A neutral N interstitial defect (N<sub>i</sub>) in tetragonal TiCuAl<sub>4</sub> (I-4m2) (24-atom cell, from the pure elements) was studied in PET-OMat-S (machine-learned potential), where its ΔE<sub>f</sub> equals -0.36 eV.
Within PET-OMat-S (machine-learned potential), hexagonal V<sub>2</sub>CrTa<sub>3</sub>C<sub>6</sub> (P-6) is found to have a θ<sub>D</sub> from the mean sound velocity of 490.1 K.
2H-MoTe2 (P63/mmc) was studied in optB88-vdW (remark: doubtful: it includes the strain energy of another functional's geometry), where its ΔE<sub>f</sub> equals -0.16 eV atom⁻¹. Experiment gives MoTe2 (P21/m) a formation enthalpy of -84 kJ/mol (powder, 298.15 K, quoted from O'Hare and Hope).
L12 Pt<sub>3</sub>Ni(111) surface (9.0 Å film) was studied in SevenNet-0 (machine-learned potential) (remark: not the ground state), where its surface formation energy equals 1.57 J/m².
hexagonal TiMoGe<sub>2</sub>(010) surface (P-6m2) (7.6 Å film) was studied in DFT (PBE), where its surface formation energy equals 1.59 J/m².
Within PET-OMat-S (machine-learned potential), a Se atom occupying a Te lattice site (Se<sub>Te</sub>) in cubic ZnTe (1 in 16) is found to have a substitution energy of -0.37 eV.
Within DFT (PBE), monoclinic TiMoNi<sub>4</sub>(110) surface (C2/m) (10.1 Å film) is found to have a density of electronic states g(E) within roughly 0.2 eV on either side of the Fermi level of 0.834 states/eV per atom.
Within DFT (PBE), a neutral Bi-on-Hf antisite in HfPdBi (I4mm) (27-atom cell) is found to have an avg. 1NN radial relaxation around the defect (+ outward, − inward) of 0.261 angstrom and a maximum host-atom displacement Δr<sub>max</sub> of 0.261 angstrom.
monoclinic NbP<sub>2</sub>(100) surface (C2/m) (3.9 Å film) was studied in HSE06 hybrid DFT (remark: doubtful), where its work function φ equals 4.31 eV.
The (100) surface of Hf3Ge2 (P4/mbm) (14.2 Å film) was studied in DFT (PBEsol), where its work function φ equals 3.95 eV.
The (001) surface of InCl (Cmcm) (20.3 Å film) was studied in DFT (PBEsol), where its EA equals 3.44 eV.
Within DFT (PBEsol), a neutral In-on-Ga antisite (In<sub>Ga</sub>) in rhombohedral ordered In<sub>0.5</sub>Ga<sub>0.5</sub>N (R3m) (28-atom cell, from the pure elements) is found to have a ΔE<sub>f</sub> of 0.94 eV.
orthorhombic Fe<sub>3</sub>Co<sub>2</sub>Pd(100) surface (Cmmm) (8.0 Å film) was studied in DFT (PBE), where its total magnetic moment per atom equals 2.12 Bohr magnetons per atom.
monoclinic MnFe<sub>2</sub>CoNi<sub>2</sub> (P2/m) was studied in DFT (PBE), where its total magnetic moment per atom equals 1.97 Bohr magnetons per atom.
Ag substituting for Cu in a sheet of CuSnO2 (11.1% Ag) was studied in DFT (PBE), where its height difference Δz between the highest and lowest atoms equals 2.488 angstrom, its mean distance between the dopant and its 4 nearest neighbours equals 2.281 angstrom and its relative change in area per atom equals 0.799 %.
rhombohedral Ca<sub>2</sub>NCl(11-20) surface (R-3m) (7.2 Å film) was studied in DFT (PBEsol), where its average nearest-neighbor distance equals 2.387 angstrom, its slab thickness between the outermost nuclei equals 5.690 angstrom and its shortest nearest-neighbor distance equals 2.223 angstrom.
orthorhombic La<sub>2</sub>SnS<sub>5</sub> (Pbam) was studied in DFT (PBE), where its lattice constant a equals 7.944 angstrom, its b-axis lattice constant equals 11.36 angstrom, its c-axis lattice parameter equals 4.045 angstrom, its ρ<sub>calc</sub> equals 5.064 g/cm³, its average nearest-neighbor distance equals 2.697 angstrom and its shortest nearest-neighbor distance equals 2.580 angstrom.
An Ag atom occupying an Au lattice site (Ag<sub>Au</sub>) in cubic AuLi<sub>3</sub> (Fm-3m) (1 in 8) was studied in SevenNet-l3i5 (machine-learned potential), where its substitution energy equals 0.97 eV.
A freestanding sheet of rhombohedral InSe (R3m) (1 layer) was studied in r2SCAN meta-GGA, where its E<sub>vac</sub> − E<sub>VBM</sub> equals 6.31 eV.
Within DFT (PBEsol), a neutral Al vacancy defect (Vac<sub>Al</sub>) (next to 4 As) in rhombohedral Ga<sub>3</sub>Al<sub>2</sub>As<sub>4</sub>Sb (R3m) (30-atom cell) is found to have a calculated energy separation between the highest filled and lowest empty states of 0.000 eV.
D019 Fe<sub>3</sub>Ge(0001) surface (4.2 Å film) was studied in DFT (PBE) (remark: doubtful: it includes the strain energy of another functional's geometry), where its surface formation energy equals 1.93 J/m².
CuPt-ordered InAs<sub>0.5</sub>Sb<sub>0.5</sub>(11-20) surface (11.1 Å film) was studied in r2SCAN meta-GGA, where its E<sub>vac</sub> − E<sub>VBM</sub> equals 4.88 eV.
A sheet of δ-GaSe (P63mc) (1 layer) was studied in HSE06@PBE, where its calculated E<sub>gap</sub> equals 2.85 eV. In experiments on GaSe (P63mc), the band gap is 2.3 eV (film, 3 layers, 77 K, scanning tunnelling spectroscopy).
rutile SnO<sub>2</sub> was studied in r2SCAN meta-GGA (remark: doubtful: it includes the strain energy of another functional's geometry), where its ΔE<sub>f</sub> equals -1.96 eV atom⁻¹. Measurements on it find a formation enthalpy of -2.01 eV/atom (tetragonal, 293 K).
Within r2SCAN meta-GGA, A15 Nb<sub>3</sub>Sn is found to have a density of electronic states g(E) within roughly 0.4 eV on either side of the Fermi level of 1.105 states/eV per atom and a largest normal-mode wavenumber at the simulation cell's Brillouin-zone center of 202.7 cm⁻¹.
Within DFT (PBE), a neutral Ga vacancy defect (Vac<sub>Ga</sub>) (site 2 of 2) in tetragonal Ga<sub>4</sub>Al<sub>2</sub>P<sub>3</sub>Sb<sub>3</sub> (P-4m2) (24-atom cell) is found to have an avg. 1NN radial relaxation around the defect (+ outward, − inward) of -0.346 angstrom and a maximum host-atom displacement Δr<sub>max</sub> of 0.893 angstrom.
rhombohedral Zr<sub>2</sub>CN (R-3m) was studied in DFT (PBEsol), where its density of electronic states g(E) within roughly 0.4 eV on either side of the Fermi level equals 0.256 states/eV per atom.
An Ag atom occupying an Au lattice site (Ag<sub>Au</sub>) in A15 Ti<sub>3</sub>Au (12.5% Ag) was studied in DFT (PBEsol), where its density of electronic states g(E) within roughly 0.4 eV on either side of the Fermi level equals 1.105 states/eV per atom.
Within DFT (PBEsol), hexagonal YSeH (P-6m2) is found to have a ΔE<sub>f</sub> of -1.54 eV atom⁻¹.
A W atom occupying a Ti lattice site (W<sub>Ti</sub>) in C54 TiSi<sub>2</sub> (1 in 12) was studied in WC, where its density of electronic states g(E) within roughly 0.4 eV on either side of the Fermi level equals 0.318 states/eV per atom.
Within SevenNet-0+D3(BJ) (machine-learned potential), a freestanding sheet of rhombohedral InGaSSe (R3m) (2 layers) is found to have a cleaving energy of 0.29 J/m².
Within MEAM (force field), hexagonal FePd (P-6m2) is found to have a bulk modulus B of 172 GPa.